Within r²SCAN, YAlO3 (space group P3m1) is found to have a hole effective mass (harmonic mean over directions) of 1.335 m0.

Within PBEsol, Ta2Nb2C3 (space group R3m) is found to have an atomic volume of 12.2 Å³/atom.

Within r²SCAN, In3AlP2As2 (space group R3m) is found to have an atomic volume of 25.7 Å³/atom.

Within LDA, Pb5STe4 (space group R3m) is found to have an atomic volume of 39.1 Å³/atom.

Ti2S (space group P63/mmc) was studied in r²SCAN, where its atomic volume equals 16.1 Å³/atom. As measured, Ti2S (Pnnm) has a volume of 14.72 Å³/atom (diffraction).

RbLaAu2Br6 (space group R3) was studied in MACE-MPA-0 (machine-learned potential), where its atomic volume equals 34.2 Å³/atom.

Within rev-vdW-DF2, ZnHgSeTe (space group P3m1) (+3% biaxial strain in the (001) plane) is found to have a half-trace of the in-plane stress tensor (compression negative) of 2.083 GPa.

Within r²SCAN, Sc3Pt2Al (space group Immm) (-1% (001) biaxial strain) is found to have an average DOS within approximately ±0.2 eV of the Fermi level of 0.592 states/eV per atom, a ΔE vs. the undeformed cell of 1.836 meV atom⁻¹ and a half-trace of the in-plane stress tensor (compression negative) of -1.685 GPa.

Within r²SCAN, Sn4SiGe5 (space group Imm2) is found to have an E_f of 0.08 eV atom⁻¹.

KRbS (space group P63/mmc) was studied in PBEsol, where its min. optical phonon freq. at Γ (imag. as negative) equals 42.79 cm-1, its mean high-frequency relative permittivity equals 3.862 and its directionally averaged long-wavelength refractive index equals 1.965.

Mg3BN3 (magnesium boron nitride) (space group P4/mmm) was studied in MACE-MPA-0 (machine-learned potential), where its modulus of rigidity (Hill average) equals 50.18 GPa, its aggregate Young's modulus Y (VRH) equals 127.3 GPa, its c11 equals 225.4 GPa, its c12 equals -4.18 GPa, its c13 equals 47.07 GPa and its c33 equals 195.4 GPa.

ScInN2 (space group P4/nmm) was studied in HSE06, where its electron effective mass m* equals 0.35 m0.

Within PBEsol, ZrNbGaC (space group P63mc) is found to have a theoretical band gap E_g of 0.00 eV.

Within MACE-MPA-0 (machine-learned potential), AlIn2GaPSb3 (space group Pm) is found to have a modulus of rigidity (Hill average) of 20.46 GPa, an aggregate Young's modulus Y (VRH) of 53.49 GPa, a Γ-point frequency of the computational cell's topmost phonon branch of 358.4 cm-1, an In3GaPSb3–Al3GaPSb3 mixing energy (Amm2 endmembers as reference) of 14.74 meV atom⁻¹, a ν (Hill average) of 0.307 and an empirically estimated Vickers hardness of 3.089 GPa.

Within mTASK, Li2MgCdBiSb (space group Pmm2) (+1.8% shear strain between [001] and [100]) is found to have a theoretical band gap E_g of 1.52 eV.

Within PBEsol+D3(BJ), 3C-aluminum nitride (-1% uniaxial deformation along [111]) is found to have a theoretical band gap E_g of 3.11 eV. Experimentally, unstrained AlN (zincblende, F-43m) has a band gap of 5.4 eV (0 K).

Within r²SCAN, Zr5Ni3 (space group P4/mmm) is found to have an atomic volume of 18.0 Å³/atom.

IrSF (space group P3m1) (pressure: 2 GPa) was studied in HSE06+D3, where its relative change in volume ΔV/V_0 equals -4.836 %.

Within PBEsol, Mg2Cd3ZnSe6 (space group P-4m2) (remark: doubtful) is found to have a mean high-frequency relative permittivity of 6.502, a κ_l,avg (300 K) of 5.329 W m-1 K-1, a κ_lat ⊥ c at room temperature of 5.908 W m-1 K-1, a c-axis lattice thermal conductivity at room temperature of 4.169 W m-1 K-1, a Tr(κ_L)/3 at room temperature with zero isotopic mass variance of 5.451 W m-1 K-1 and a directionally averaged long-wavelength refractive index of 2.550.

Within N12, Ag2Ga2SSe3 (space group C2) (remark: without LO-TO splitting) is found to have a maximum zone-center phonon frequency (no LO-TO splitting) of 332 cm-1.

BaTl2Te4 (space group P4/nbm) was studied in r²SCAN, where its min. optical phonon freq. at Γ (imag. as negative) equals 27.63 cm-1.

Within HSE06, Ba2AuP (space group R-3m) is found to have a theoretical lowest direct band-gap energy E_dir of 1.133 eV.

PtIrSi (space group P4/nmm) was studied in optB86b-vdW, where its atomic volume equals 15.0 Å³/atom.

N2S3O2 (space group C2/c) was studied in PBEsol, where its theoretical lowest direct band-gap energy E_dir equals 1.431 eV.

Within r2SCAN+D3(BJ), AgHSe (space group Aem2) (+3% biaxial strain in the (100) plane) is found to have a ΔE vs. the undeformed cell of 2.645 meV atom⁻¹ and a half-trace of the in-plane stress tensor (compression negative) of 0.643 GPa.

Within r²SCAN, Sr2N2Cl (space group C2/c) (-3% biaxial strain in the (001) plane, other dimensions held) is found to have an average nearest-neighbor distance of 2.055 angstrom, a shortest N–X distance (X in the first shell) of 1.310 angstrom and a maximum distance from N to its first-shell neighbors of 1.310 angstrom.

La2CdCu (space group P4/mmm) was studied in HSE06, where its bulk modulus K equals 46 GPa.

Within r²SCAN, GaAsO3 (space group R3m) is found to have an E_f of -1.63 eV atom⁻¹.

Within revTPSS, TaIr3Al2 (space group P4/mmm) is found to have an average DOS within approximately ±0.2 eV of the Fermi level of 0.259 states/eV per atom.

InGa4Al3As8 (space group R3m) was studied in HSE06, where its theoretical lowest direct band-gap energy E_dir equals 1.195 eV and its hole effective mass (harmonic mean over directions) equals 0.252 m0.

Within PBEsol, Nb2GaAl3 (space group R-3m) (at 9 GPa) is found to have an atomic volume of 14.6 Å³/atom.

LuScN2 (space group P3m1) was studied in PET-OMat-S (machine-learned potential) (remark: without LO-TO splitting), where its maximum zone-center phonon frequency (no LO-TO splitting) equals 612 cm-1.